Calculated properties

At the PET-OMat-S (machine-learned potential) level, monoclinic strontium dioxide (SrO₂) (C2/c) (biaxial ε∥ = -0.75%, (001) plane) shows an average κL at room temperature of 5.350 W m-1 K-1 and an average lattice thermal conductivity of the isotopically pure crystal at room temperature of 5.361 W m-1 K-1.
According to r²SCAN, Mg3ZnO4 (Pm-3m) (at 15 GPa) has an average κL at room temperature of 48.90 W m-1 K-1 and an average lattice thermal conductivity of the isotopically pure crystal at room temperature of 52.69 W m-1 K-1.
According to PET-OMAD-S (machine-learned potential), orthorhombic ordered AlP₀.₄As₀.₄Sb₀.₂ (Imm2) (under 6 GPa) has an average κL at room temperature of 16.87 W m-1 K-1 and an average lattice thermal conductivity of the isotopically pure crystal at room temperature of 16.94 W m-1 K-1.
According to PET-OMat-S (machine-learned potential), trigonal ordered Cd₀.₇₅Zn₀.₂₅Se (P3m1) has an average κL at room temperature of 4.281 W m-1 K-1, a phonon thermal conductivity perpendicular to the c-axis at room temperature of 4.148 W m-1 K-1, a lattice thermal conductivity in the c direction at room temperature of 4.547 W m-1 K-1 and an average lattice thermal conductivity of the isotopically pure crystal at room temperature of 4.354 W m-1 K-1.
At the PBEsol level, orthorhombic Sc₂InYN₄ (Cmmm) (remark: doubtful) shows an average κL at room temperature of 7.212 W m-1 K-1 and an average lattice thermal conductivity of the isotopically pure crystal at room temperature of 7.214 W m-1 K-1.
At the PET-OMat-S (machine-learned potential) level, trigonal ordered Cd₀.₇₅Zn₀.₂₅S (P3m1) shows an average κL at room temperature of 7.823 W m-1 K-1, a phonon thermal conductivity perpendicular to the c-axis at room temperature of 7.699 W m-1 K-1, a lattice thermal conductivity in the c direction at room temperature of 8.069 W m-1 K-1 and an average lattice thermal conductivity of the isotopically pure crystal at room temperature of 8.111 W m-1 K-1.
At the PET-MAD-S 1.6 (machine-learned potential) level, orthorhombic ordered Mg₀.₅Zn₀.₅O (Cmmm) (under 1.5 GPa) shows an average κL at room temperature of 27.42 W m-1 K-1 and an average lattice thermal conductivity of the isotopically pure crystal at room temperature of 29.22 W m-1 K-1.
According to PET-MAD-S 1.6 (machine-learned potential), orthorhombic ordered InAs₀.₅Sb₀.₅ (Pmm2) has an average κL at room temperature of 9.437 W m-1 K-1 and an average lattice thermal conductivity of the isotopically pure crystal at room temperature of 9.462 W m-1 K-1.
At the PET-OMAD-S (machine-learned potential) level, cubic SrF2 (Fm-3m) shows an average κL at room temperature of 7.441 W m-1 K-1 and an average lattice thermal conductivity of the isotopically pure crystal at room temperature of 7.451 W m-1 K-1. Experimentally, SrF2 (Fm-3m) has a thermal conductivity of 8 W/(m K) (undoped).
According to PET-MAD-S 1.6+D3(BJ) (machine-learned potential), trigonal ordered CdSe₀.₅S₀.₅ (P3m1) (2:2 superlattice) has an average κL at room temperature of 5.060 W m-1 K-1, a phonon thermal conductivity perpendicular to the c-axis at room temperature of 5.438 W m-1 K-1, a lattice thermal conductivity in the c direction at room temperature of 4.305 W m-1 K-1 and an average lattice thermal conductivity of the isotopically pure crystal at room temperature of 5.191 W m-1 K-1.
According to PBEsol, monoclinic HfSnO₄ (P2₁/c) (remark: doubtful: two programs disagree under PBEsol) has an average κL at room temperature of 16.22 W m-1 K-1 and an average lattice thermal conductivity of the isotopically pure crystal at room temperature of 16.43 W m-1 K-1.
At the PBEsol level, tetragonal ordered Ge₀.₂₅Si₀.₇₅ (P-4m2) (under 3 GPa) (remark: doubtful) shows an average κL at room temperature of 63.44 W m-1 K-1, a phonon thermal conductivity perpendicular to the c-axis at room temperature of 68.48 W m-1 K-1, a lattice thermal conductivity in the c direction at room temperature of 53.36 W m-1 K-1 and an average lattice thermal conductivity of the isotopically pure crystal at room temperature of 70.42 W m-1 K-1. When Ge0.25Si0.75 (alloy, amorphous) is measured, the thermal conductivity is 0.76 W/(m K) (298 K, cross-plane, sputtered film).
According to PET-OMat-S (machine-learned potential), GaAl2P2As (P3m1) (at 1.5 GPa) has an average κL at room temperature of 39.38 W m-1 K-1, a phonon thermal conductivity perpendicular to the c-axis at room temperature of 43.23 W m-1 K-1, a lattice thermal conductivity in the c direction at room temperature of 31.69 W m-1 K-1 and an average lattice thermal conductivity of the isotopically pure crystal at room temperature of 39.94 W m-1 K-1.
According to PET-OMAD-S+D3(BJ) (machine-learned potential), rock-salt aluminium nitride (biaxial ε∥ = -3%, (110) plane) has an average κL at room temperature of 154.9 W m-1 K-1 and an average lattice thermal conductivity of the isotopically pure crystal at room temperature of 155.2 W m-1 K-1. Experiment gives unstrained AlN (wurtzite, P63mc) a thermal conductivity of 2.85 W/(cm K) (300 K, highest measured value).
According to r²SCAN, stannite-type CZGeSe (remark: doubtful) has an average κL at room temperature of 6.849 W m-1 K-1, a phonon thermal conductivity perpendicular to the c-axis at room temperature of 7.104 W m-1 K-1, a lattice thermal conductivity in the c direction at room temperature of 6.337 W m-1 K-1 and an average lattice thermal conductivity of the isotopically pure crystal at room temperature of 6.944 W m-1 K-1. As measured, Cu2ZnGeSe4 (phase not stated) has a thermal conductivity of 3.21 W/(m K) (300 K).
At the PET-OMat-S (machine-learned potential) level, chalcopyrite ZnGeAs2 (I-42d) shows an average κL at room temperature of 14.40 W m-1 K-1, a phonon thermal conductivity perpendicular to the c-axis at room temperature of 14.24 W m-1 K-1, a lattice thermal conductivity in the c direction at room temperature of 14.72 W m-1 K-1 and an average lattice thermal conductivity of the isotopically pure crystal at room temperature of 14.79 W m-1 K-1. Experimentally, ZnGeAs2 (I-42d) has a thermal conductivity of 0.11 W/(cm K) (300 K) and a thermal conductivity of 11 W/(m K) (300 K).